Calculated properties

| Compound | Space group | Case | Theory | Remark | Result | observed |
|---|---|---|---|---|---|---|
| BiAgEu | No. 62 | - | r2SCAN | - | atomic volume 27.9 Å³/atom | BiAgEu (P63/mmc): volume 27.94 Å³/atom (diffraction) |
| NaBaP | P-62m | gap: HSE06, wavelength: 589, thickness: 500 | r²SCAN+rVV10 with independent particles and HSE06's gap | - | polarization anisotropy of the absorption onset 0.42 eV; abs. coeff. (589 nm) 4.47 per μm; maximum theoretical power conversion efficiency (PCE) of a solar absorber layer 500 nm thick 26.6 %; high-frequency dielectric constant ε$_{∞}$ in the independent-particle approximation 7.28 | - |
| CrF$_{2}$ (chromous fluoride) | No. 125 | - | PBE | - | atomic volume 19.7 Å³/atom | CrF2 (P21/c): volume 12.96 Å³/atom (diffraction) |
| NaKC$_{2}$ | No. 198 | - | DD-r²SCANH | - | DD-r²SCANH E$_{g}$(min. direct) − E$_{g}$(fundamental) 0.00 eV | - |
| Pr$_{2}$O$_{3}$ (dipraseodymium trioxide) | No. 167 | - | HSE06 | 4f levels left out | computed E$_{g}$ (direct) 5.56 eV | - |
| CoPt$_{2}$Si | No. 69 | - | r2SCAN | - | highest magnetic moment on any atom 1.58 Bohr magnetons; magnetic polarization J 0.00 T; magnitude of the spin polarisation P at the Fermi energy 0.0 %; magnetic energy difference ΔE = E$_{other}$ − E$_{FM}$ (lowest-energy other order) -23 meV per magnetic atom | - |
| Ti$_{2}$Si$_{3}$O$_{10}$ | No. 43 | - | r2SCAN | - | net magnetization 0.00 μB per atom | - |
| B3O4Cl | P21 | no spin | r²SCAN+rVV10 | - | mass density 2.04 g/cm^3; cohesive energy per atom 6.25 eV/atom | - |
| BiYRb$_{2}$S$_{4}$ | No. 166 | - | r2SCAN | - | ε$_{elec}$ from r2SCAN 5.64 | - |
| InAs | R3m | - | PBE | - | net magnetization 0.00 μB per atom | - |
| CoNaS$_{2}$ | No. 164 | - | HSE06 | - | computed energy gap 2.03 eV | - |
| Cu$_{2}$Pt$_{9}$Ca$_{2}$B$_{4}$ | No. 191 | - | PBE | - | net magnetization 0.00 μB per atom | - |
| Rb$_{2}$TeO$_{4}$ (rubidium tellurate) | No. 139 | - | r2SCAN | - | atomic volume 16.1 Å³/atom | - |
| Mn$_{3}$U$_{2}$Si | No. 194 | - | r2SCAN | - | computed energy gap 0.00 eV | - |
| TlF3 | R-3c | - | r2SCAN | - | atomic volume 15.7 Å³/atom | TlF3 (Pnma): volume 12.25 Å³/atom (diffraction) |
| Ti5Al2 | Cmmm | - | r2SCAN | - | formation energy -0.22 eV/atom | - |
| β-cryolite (trisodium hexafluoroaluminate) | No. 71 | - | AFQMC on cohesion (with the RPA's size correction) | - | AFQMC cohesive energy 4.57 eV/atom; correlation fraction of the cohesive energy (E$_{coh}$^corr/E$_{coh}$) 25 % | - |
| SCl$_{5}$PO | No. 11 | - | r²SCAN+D4 | - | formation energy -0.85 eV/atom | - |
| BaCs$_{4}$S$_{3}$ | No. 63 | - | PBE | - | net magnetization 0.00 μB per atom | - |
| Cd$_{2}$TlCsCl$_{6}$ | No. 187 | - | r2SCAN | - | atomic volume 29.4 Å³/atom | - |
| Ga$_{2}$EuSe$_{4}$ | No. 66 | - | r2SCAN | - | mass density 5.43 g/cm^3; E$_{compound}$ − E$_{competing}$ phases -35 meV per atom; cohesive energy per atom 3.77 eV/atom | Ga2EuSe4 (orthorhombic, Fddd): density 5.48 g/cm³ (X-ray density) |
| orthorhombic CoLiO2 | Cccm | - | r²SCAN+U | - | mass density 5.00 g/cm^3; E$_{compound}$ − E$_{competing}$ phases 79 meV per atom; Fermi-level density of states 0.06 per eV per atom | CoLiO2 (layered, R-3m): density 5.1 g/cm³ (theoretical density) |
| KB$_{4}$F$_{13}$ | No. 1 | - | HSE06 | - | computed E$_{g}$ (direct) 10.56 eV | - |
| Tl2Cd2Te3 | P41212 | - | r2SCAN | - | net magnetization 0.00 μB per atom | - |